DFT results

According to rVV10, Sn2PtS3Se3 (space group P3m1) (remark: without LO-TO splitting) has a maximum zone-center phonon frequency (no LO-TO splitting) of 301 cm⁻¹.
At the MACE-MPA-0 (machine-learned potential) level, Hg4SnSe5 (space group I4/mmm) shows a softest optical mode frequency at q = 0 (negative if unstable) of 22.36 cm⁻¹.
At the PBEsol level, Ca3SnF2 (space group Cmcm) (remark: doubtful: two programs disagree under PBEsol) shows an effective mass of electrons of 0.63 mₑ.
According to HSE12s, CoGe2 (space group Pnnm) has a theoretical band gap of 0.00 eV. In the lab, CoGe2 (phase not stated) shows a band gap of 0 eV (metallic, no gap).
At the LAK level, BiSbS2Br2 (space group P-1) (remark: doubtful: it includes the strain energy of another functional's geometry) shows a mixing energy relative to SbSBr and BiSBr in the C2/m structure of -12.18 meV per atom.
At the r2SCAN level, HfTiWC2 (space group R3m) shows an E_form of -0.73 eV per atom.
According to AM05, HfTa2Ru3 (space group P4/mmm) has an electronic DOS in a window of about ±0.2 eV centered on the Fermi energy of 1.092 states/eV per atom.
According to rVV10, WMo2S5Te (space group P3m1) (-0.5% isotropic strain within the (0001) plane) (remark: without LO-TO splitting) has a maximum zone-center phonon frequency (no LO-TO splitting) of 435 cm⁻¹.
According to PBEsol, AlBN2 (space group P-4m2) has a lattice parameter a of 2.796 Å, a unit cell dimension c of 4.126 Å, a density of 3.389 g cm⁻³ and an average nearest-neighbour interatomic distance of 1.693 Å.
According to r2SCAN, Hf3Ti2In (space group Cmmm) (P = 1.5 GPa) (remark: without LO-TO splitting) has a maximum zone-center phonon frequency (no LO-TO splitting) of 234 cm⁻¹.
According to r2SCAN, In3GaAs3Sb (space group R3m) has a V/N of 28.6 Å³/atom.
At the r2SCAN level, LaGa2Al2 (space group Fmmm) shows an electronic DOS in a window of about ±0.4 eV centered on the Fermi energy of 0.425 states/eV per atom.
According to HSEsol, AlNi3Pt4 (space group I4/mmm) has a V/N of 13.3 Å³/atom.
At the MS-PBEl level, Hf2Pd3Pt3 (space group Fmmm) shows a V/N of 15.6 Å³/atom.
At the r2SCAN level, HfSi2C3 (space group Pmm2) shows a density of 6.188 g cm⁻³, an average nearest-neighbour interatomic distance of 1.943 Å, a lattice parameter a of 3.217 Å, a b-axis length of 9.772 Å, a unit cell dimension c of 4.621 Å and an avg. NN distance at the Hf site (4 neighbors) of 2.125 Å.
At the r2SCAN level, NbGa3 (space group I4/mmm) ([001] axis strained uniaxially by +1.6%) shows a V/N of 15.8 Å³/atom. Experiment gives unstrained NbGa3 (I4/mmm) a volume of 15.69 Å³/atom (diffraction).
At the PBEsol level, ScAl5N6 (space group P-4m2) (-0.8% biaxial strain in the (110) plane) shows a theoretical direct band gap of 2.684 eV.
According to HSEsol, WC-type NbN has a softest optical mode frequency at q = 0 (negative if unstable) of 562.7 cm⁻¹.
According to LDA, InBN2 (space group P-4m2) has an effective mass of electrons of 0.17 mₑ.
According to r2SCAN, BaO (space group P63/mmc) has a V/N of 24.8 Å³/atom.
At the PBEsol level, GeS2 (space group I-42d) (uniaxial ε_[110] = +2.4%, ε⊥ = 0) shows a strain energy per atom of 1.226 meV per atom and an axial stress under uniaxial loading (tensile positive) of 0.692 GPa.
According to r2SCAN, K2NiF4-type Ca2SiO4 (strained +4.5% in shear between [001] and [100]) has a softest optical mode frequency at q = 0 (negative if unstable) of 200.4 cm⁻¹.
According to vdW-DF-cx, laitakarite (Bi4Se3) (space group R-3m) (remark: without LO-TO splitting) has a maximum zone-center phonon frequency (no LO-TO splitting) of 162 cm⁻¹.
According to LDA, KBrCl2 (space group P63/mmc) has a C44 of -0.34 GPa.
According to HSE12, RbCrS2 (space group R3m) has a largest local magnetic moment (spin contribution) of 3.068 Bohr magnetons.
At the PET-MAD-S 1.6 (machine-learned potential) level, CdZn5S5Se (space group P3m1) shows an E_form of -0.95 eV per atom.
According to r2SCAN, Ag2SbAlSe4 (space group I-4) has an E_form of -0.38 eV per atom.
According to r2SCAN+D3(BJ), Hf2V3Pt (space group R-3m) ([0001] axis strained uniaxially by +1.5%) has a V/N of 16.1 Å³/atom.
At the HSE06 level, Ca3Tl3SeS2Cl3 (space group Cm) shows a theoretical band gap of 3.26 eV.
According to PBEsol, Ga4PAs2Sb (space group P-42m) (remark: without LO-TO splitting) has a maximum zone-center phonon frequency (no LO-TO splitting) of 323 cm⁻¹.
According to LDA, Cd2SnSiBi4 (space group I-4) (remark: doubtful: it includes the strain energy of another functional's geometry) has an E_form of 0.19 eV per atom.
At the r2SCAN+D3(BJ)-ATM level, Hg5Se4Te (space group R3m) shows a theoretical band gap of 0.00 eV.